Computed values

According to GGA-PBE, a sheet of Ge4Te3S (+0.8% biaxial strain in its plane) has an electron affinity χ of 3.46 eV.

According to r²SCAN, Pb3ZrSn2O9 (space group Cmmm, No. 65) has a theoretical density of 8.743 g cm⁻³, an average distance from each atom to its closest neighbor of 2.173 Å, an a-axis lattice constant of 5.797 Å, a unit-cell parameter b of 17.42 Å, a c of 4.116 Å and an average nearest-neighbor distance at the 6-coordinate Sn site of 2.044 Å.

According to LDA, PtAs2 (space group P-3m1, No. 164) (started as C2/m) (remark: doubtful: it includes the strain energy of another functional's geometry) has an E_form of -0.20 eV atom⁻¹. In experiments on PtAs2 (Pa-3), the formation enthalpy is -176 kJ/mol (give or take 0.051, at 298 K, from decomposition pressures by torsion effusion).

At the WC level, MAX-phase Nb2CGe shows a computed bandgap energy of 0.00 eV. Measurements on it find a band gap of 0 eV (a metal, no gap).

According to GGA-PBEsol, In2Ga3N5 (space group C2, No. 5) (-3% uniaxial strain along [010], other dimensions held) (remark: doubtful) has an applied uniaxial stress (σ > 0 for tension) of -7.092 GPa.

According to rev-vdW-DF2, LaGaPb (space group P63/mmc, No. 194) (remark: doubtful: it includes the strain energy of another functional's geometry) has an E_form of -0.45 eV atom⁻¹.

According to PBE+D3(BJ), SnTiS2Se2 (space group P2/m, No. 10) has a theoretical density of 4.904 g cm⁻³, an average distance from each atom to its closest neighbor of 2.508 Å, an a-axis lattice constant of 5.781 Å, a unit-cell parameter b of 3.559 Å, a c of 6.397 Å and a lattice parameter β (conventional cell) of 91.23 °.

According to MACE-MPA-0 (machine-learned potential), CsSnI2Br (space group Imma) (C2/m order) has a bulk elastic modulus of 18 GPa.